[r2SCAN] LiBO2 (space group No. 4): average volume per atom = 9.4 Å³ per atom; vs measured: LiBO2 (P21/c): volume 9.26 Å³/atom (diffraction)